DFT results

When O₆PbSrZr₂ (space group Pmm2, No. 25) (fixed CaPbZr₂O₆ cell) is calculated with HSE06@PBE, the theoretical energy band gap is 4.9 eV. We ran HSE06@PBE on rhombohedral AlLaO₃ ((112̄0) in-plane biaxial strain of +1%) and found that its theoretical smallest direct gap is 5.391 eV. When unstrained AlLaO3 (perovskite, R-3c) is measured, the band gap is 5.6 eV. We ran MACE-MPA-0 (machine-learned potential) on Zn2SeTe (space group P-6m2) and found that its B_0 is 62 GPa. When Co2SiWO7 (space group Cm) is calculated with mBJ (remark: doubtful), the harmonic average of the effective mass of holes over crystal directions is 6.155 m_0. When Li₅Sb (space group R32, No. 155) is calculated with PBE, the mass per unit volume is 2.355 g/cm^3, the average nearest-neighbor distance is 2.884 Å, the unit-cell edge length a is 5.116 Å, the c-axis length is 14.60 Å and the ⟨d⟩ from the Sb site to its 12 NNs is 2.953 Å. When AgNbO₇Se₂ (space group Cmcm, No. 63) is calculated with vdW-DF-cx, the theoretical energy band gap is 1.2 eV. When AgNbO7Se2 (Cmcm) is measured, the band gap is 3.12 eV (powder, 295 K, diffuse reflectance). When NbCrN (space group P4/nmm) is calculated with PBEsol, the N(E) within ~0.2 eV of E_F is 0.391 states/eV per atom. When NiTi austenite is calculated with PBE, the N(E) within ~0.2 eV of E_F is 1.428 states/eV per atom and the mean carrier speed at the Fermi energy is 3.329 10⁵ m/s.